r2SCAN meta-GGA predicts that AgPdPtO4 (Imma) has a V/N of 12.9 Å³/atom. r²SCAN+U predicts that trigonal ScNi2Ac3O9 (P-3m1) has a V/N of 12.4 Å³/atom. r²SCAN+rVV10 gives monoclinic PuKGeSe4 (P21) a V/N of 28.7 Å³/atom. r2SCAN meta-GGA gives trigonal RhAgKF6 (P312) a V/N of 17.3 Å³/atom. r²SCAN+U predicts that monoclinic Zn2MnP2O8 (P21/c) has a V/N of 12.7 Å³/atom. r2SCAN meta-GGA predicts that monoclinic NbZrO4 (P21/c) has a V/N of 12.4 Å³/atom. r2SCAN meta-GGA gives Na5AuO2Se (P4/mmm) a V/N of 19.9 Å³/atom. r2SCAN meta-GGA gives tetragonal Al2Pt2Pd (P4/mbm) a V/N of 15.0 Å³/atom. r²SCAN+rVV10 predicts that trigonal MoW3Se4S4 (P3m1) has a V/N of 19.3 Å³/atom. r²SCAN+rVV10 gives cubic ZrScBa2Se6 (Fm-3m) a V/N of 28.4 Å³/atom. r2SCAN meta-GGA predicts that PrRu3B2 (P6/mmm) has a V/N of 13.5 Å³/atom. When it is measured, the volume is 13.32 Å³/atom (diffraction). r²SCAN+rVV10 gives orthorhombic SrH4S3 (Pmc21) a V/N of 16.9 Å³/atom. r²SCAN+rVV10 gives triclinic AuSe6Cl2 (P-1) a V/N of 26.3 Å³/atom. r²SCAN+rVV10 gives cubic WCu3Te4 (P-43m) a V/N of 24.7 Å³/atom. r2SCAN meta-GGA predicts that monoclinic Gd2RaF8 (C2/m) has a V/N of 15.0 Å³/atom. r²SCAN+U gives monoclinic NaPuO5As (C2/c) a V/N of 15.3 Å³/atom. r2SCAN meta-GGA gives rhombohedral PtIr3Ge6 (R3) a V/N of 18.3 Å³/atom. r2SCAN meta-GGA gives LaRhGeN (P4/nmm) a V/N of 17.3 Å³/atom. r2SCAN meta-GGA gives SrAu8Bi3 (P3m1) a V/N of 22.0 Å³/atom. r²SCAN+U gives YbFeO4 (I41/amd) a V/N of 12.7 Å³/atom. r2SCAN meta-GGA predicts that tetragonal Sn3GaPt12 (P4/mmm) has a V/N of 16.0 Å³/atom. r2SCAN meta-GGA gives La2CoNi3Sb4 (P-4m2) a V/N of 20.4 Å³/atom. r²SCAN+rVV10 gives monoclinic NbLiRb2Cl6 (C2/m) a V/N of 25.4 Å³/atom. r2SCAN meta-GGA gives monoclinic Ru2CaSrSi4 (Pm) a V/N of 18.7 Å³/atom.